Calculations on Co2Pt3PdNi2 in Pmm2 (-1% biaxial strain in the (100) plane) with DFT (PBE) yield a volume of 13 Å^3/atom.
Experimentally, CaCd2As2 (P-3m1) has a volume of 23.99 Å³/atom (diffraction). With WC, we obtain for CaCd2As2 in P-3m1 a volume of 24 Å^3/atom.
With PET-OMat-S+D3(BJ) (machine-learned potential), we obtain for CdHgAsBr in R3m (remark: without LO-TO splitting) an ω_max(Γ) of 206 1/cm.
Experiment gives Pt2Si (I4/mmm) a volume of 15.49 Å³/atom (diffraction). With SevenNet-0 (machine-learned potential), we obtain for Pt2Si in P63/mmc (remark: doubtful: it relaxed to a cell whose proportions differ from the given one's by over 8%) a volume of 15 Å^3/atom.
Experimentally, Ge2Sb2Te5 (amorphous) has an optical gap of 0.7 eV (optical absorption). With HSEsol, we obtain for Ge2Sb2Te5 in Cm a calculated energy gap of 0.0 eV.
Calculations on ZrMoCN in P-3m1 (+3% biaxial strain in the (0001) plane) with PET-MAD-S 1.6 (machine-learned potential) yield a strain energy E_s of 27.20 meV per atom and an average in-plane stress (σ_xx + σ_yy)/2 (tensile > 0) of 12.55 GPa.
Calculations on Al2NP in P3m1 with RPBE yield a volume of 16 Å^3/atom.
Calculations on HgZn2O3 in C2 with DFT (PBE) yield a volume of 14 Å^3/atom.
With DFT (PBEsol), we obtain for Zn6SeTe5 in P3m1 an electron band mass of 0.10 m_0.
Experimentally, Sc2O3 (cubic, Ia-3) has a band gap of 6.0 eV. Calculations on Sc2O3 in R3m with GLLB-SC yield a calculated lowest direct bandgap of 6.407 eV.
With GFN1-xTB (tight binding), we obtain for TiO2 in Pnma (+0.75% shear strain between [100] and [001]) (remark: doubtful: it relaxed to a cell whose proportions differ from the given one's by over 8%) a strain energy E_s of 0.042 meV per atom and a τ of 0.115 GPa.
Calculations on NbSi5C6 in P3m1 with r2SCAN+rVV10 yield a formation energy per atom of -0.2 eV/atom.
With DFT-LDA, we obtain for Fe2Co2Ni in R3m a mean density of states in a window of roughly ±0.2 eV centred on E_F of 1.291 states/eV per atom, a degree of spin polarisation around E_F of -22.40 % and a largest atomic spin magnetic moment of 2.267 μB.
With DFT (PBEsol), we obtain for PtCoSi4 in R-3m (remark: doubtful: it includes the strain energy of another functional's geometry) a formation energy per atom of -0.5 eV/atom.
With MACE-MPA-0 (machine-learned potential), we obtain for Sc5InN6 in C2/m a bulk modulus of 187 GPa.
With DFT (PBE), we obtain for CoRu3Si4 in Pm (at 6 GPa) a volume of 13 Å^3/atom.
With DFT (PBEsol), we obtain for TlCuSnN2 in P-4m2 a D_calc of 7.803 g/cc, a nearest-neighbor distance averaged over all atoms of 2.283 Å, a lattice parameter a of 3.809 Å, a length of lattice vector c of 6.083 Å and an average distance from the Sn site to its 4 nearest neighbors of 2.160 Å.
With MACE-MPA-0 (machine-learned potential), we obtain for HfZrTa2Si4 in Pmm2 (remark: without LO-TO splitting) an ω_max(Γ) of 373 1/cm.
Calculations on Mn2HgSn in Pmmm (+4.5% biaxial strain in the (100) plane) with DFT (PBE) yield a magnetization M of 0.0 μB/atom.
Calculations on InAgF2Cl2 in P4mm (at 3 GPa) with DFT (PBE) yield a mean density of states in a window of roughly ±0.2 eV centred on E_F of 0.205 states/eV per atom.
With HSE06@PBE, we obtain for Al3InN4 in I4/mmm (+2.4% uniaxial strain along [001]) a calculated energy gap of 3.2 eV.
Calculations on Pt2SSe3 in P3m1 (+1.2% uniaxial strain along [11-20]) with PBE+D3(BJ) yield a volume of 19 Å^3/atom.
Calculations on Ba2SiNbS6 in P-3m1 with MACE-MPA-0 (machine-learned potential) yield a lowest optical phonon frequency at Γ (imaginary shown as negative) of -127.3 1/cm.
Calculations on BaMgHfTiO6 in F-43m with DFT (PBEsol) (remark: without LO-TO splitting) yield an ω_max(Γ) of 852 1/cm.
With PBE0, we obtain for Mg6SSe5 in R3 a calculated lowest direct bandgap of 4.435 eV.
With PBE+D3(BJ), we obtain for Hf3S4Se2 in P-3m1 (P-3m1 order with 17% unlike pairs) a formation energy per atom of -1.6 eV/atom.
Calculations on Hf2SSe3 in P3m1 (+1% biaxial strain in the (0001) plane) with MACE-MPA-0+D3(BJ) (machine-learned potential) (remark: without LO-TO splitting) yield an ω_max(Γ) of 295 1/cm.
With DFT (PBEsol), we obtain for tetragonal perovskite BaTiO3 (+3% biaxial strain in the (100) plane, other dimensions held) (remark: doubtful) a hole conductivity effective mass (directional harmonic mean) of 1.238 m_0 and a strain energy E_s of 18.97 meV per atom.
Calculations on HfNbGa4 in Pmmm with DFT (PBE) yield a calculated energy gap of 0.0 eV.
Calculations on TaWMo2Se8 in P3m1 with rev-vdW-DF2 yield a formation energy per atom of -0.7 eV/atom.
Calculations on Cd2SeTe in P-4m2 (+3% biaxial strain in the (001) plane, other dimensions held) with r2SCAN meta-GGA yield a calculated lowest direct bandgap of 0.867 eV.
With optB86b-vdW, we obtain for ZrTiGe2 in Pmma (+1.5% shear strain between [010] and [001]) a mean density of states in a window of roughly ±0.2 eV centred on E_F of 0.477 states/eV per atom.